DFT results

r²SCAN+U gives Fe<sub>3</sub>VO<sub>8</sub>H<sub>4</sub> (No. 8) a formation energy of -1.6 eV per atom.
PBE predicts that IrErGe<sub>3</sub> (No. 107) has a formation energy of -0.5 eV per atom.
r2SCAN gives AuLu<sub>3</sub>O<sub>4</sub> (No. 63) a formation energy of -3.2 eV per atom.
r2SCAN predicts that W<sub>2</sub>Cr<sub>2</sub>Sr<sub>4</sub>O<sub>11</sub> (No. 139) has a formation energy of -2.7 eV per atom.
r2SCAN predicts that Be<sub>4</sub>MoV (No. 186) has a formation energy of -0.3 eV per atom.
r2SCAN predicts that Sn<sub>2</sub>Cu<sub>2</sub>Sr (No. 12) has a formation energy of -0.4 eV per atom.
r²SCANh gives SrLa2Al2O7 (I4/mmm) a formation energy of -3.4 eV per atom.
r²SCAN+rVV10 predicts that K<sub>4</sub>Sb<sub>2</sub>S<sub>7</sub> (No. 42) has a formation energy of -0.8 eV per atom.
r2SCAN gives ThCr2Si2-type RbCo2Se2 (I4/mmm) a formation energy of -0.6 eV per atom.
r2SCAN gives Na2CdSi (P63/mmc) a formation energy of 0.0 eV per atom.
r²SCAN+U gives FeAuF6 (I4/m) a formation energy of -1.8 eV per atom.
PBE gives NiBaSb<sub>2</sub> (No. 66) a formation energy of -0.6 eV per atom.
r²SCAN+rVV10 predicts that Zn2NBr (I-42d) has a formation energy of -0.5 eV per atom.
r2SCAN predicts that InNi<sub>2</sub>Ti<sub>2</sub> (No. 136) has a formation energy of -0.4 eV per atom.
r²SCAN+rVV10 gives NbCsTe<sub>3</sub> (No. 194) a formation energy of -0.8 eV per atom.
r2SCAN gives KFe(SO4)2 (C2/m) a formation energy of -1.7 eV per atom. Experimentally, it has a formation enthalpy of -2042 kJ/mol (powder, 298 K, high-temperature oxide melt drop solution calorimetry).